Calculated properties

PBE+U gives Li2Cr4O7 in C2/c a net magnetic moment of 0.0 μB/atom. PBE predicts that V2Nb in P-3m1 (lattice parameters set to Ti2Nb values) has a net magnetic moment of 0.2 μB/atom. PBE predicts that spinel FeCr2S4 in Fd-3m (at 2.5 GPa) has a net magnetic moment of 0.3 μB/atom. Experimentally, FeCr2S4 (Fd-3m) has a net moment of 0.269 μB/atom (at 4.2 K, by magnetometry, on a single crystal). WC gives ZrMn6Al3As3 in P-6m2 (+4.5% isotropic strain within the (0001) plane) a net magnetic moment of 0.9 μB/atom. r2SCAN gives Fe3CoPt8 in P2/m (remark: not the ground state) a net magnetic moment of 1.3 μB/atom. r2SCAN gives Rb2Fe2Ge2O7 in Cm a net magnetic moment of 0.6 μB/atom. PBE predicts that NbRuCo3Cu3 in P-4m2 has a net magnetic moment of 0.5 μB/atom. PBE predicts that CaTiCo10 in P6/mmm (ε_biax = -4.5% in the (0001) plane, all other strains zero) (remark: doubtful) has a net magnetic moment of 1.1 μB/atom. LAK gives Ba2FeNbO6 in P4/mmm (+1.6% biaxial strain in the (110) plane) a net magnetic moment of 0.5 μB/atom. PBEsol predicts that Ni3Ag4 in I4/mmm (lattice parameters set to Ni3Cu4 values) has a net magnetic moment of 0.1 μB/atom. rev-vdW-DF2 predicts that CrZn3Tl2Se4 in P-4m2 has a net magnetic moment of 0.4 μB/atom. r2SCAN+rVV10 gives Fe3NiP4 in Cm (remark: doubtful) a net magnetic moment of 0.2 μB/atom. PBE predicts that L12 MnPt3 in Pm-3m (spins antiparallel between neighbouring (110) planes) has a net magnetic moment of 0.0 μB/atom. In experiments on MnPt3 (Pm-3m), the saturation moment per atom is 1.01 μB. LDA gives neodymium copper oxide (Nd2CuO4) in I4/mmm a net magnetic moment of 0.8 μB/atom. PBE predicts that Mn3Co6Ga2Si in I4/mmm has a net magnetic moment of 1.1 μB/atom. PBEsol predicts that Dy2IrNi in Fm-3m (+0.5% uniaxial strain parallel to [001]) has a net magnetic moment of 2.4 μB/atom.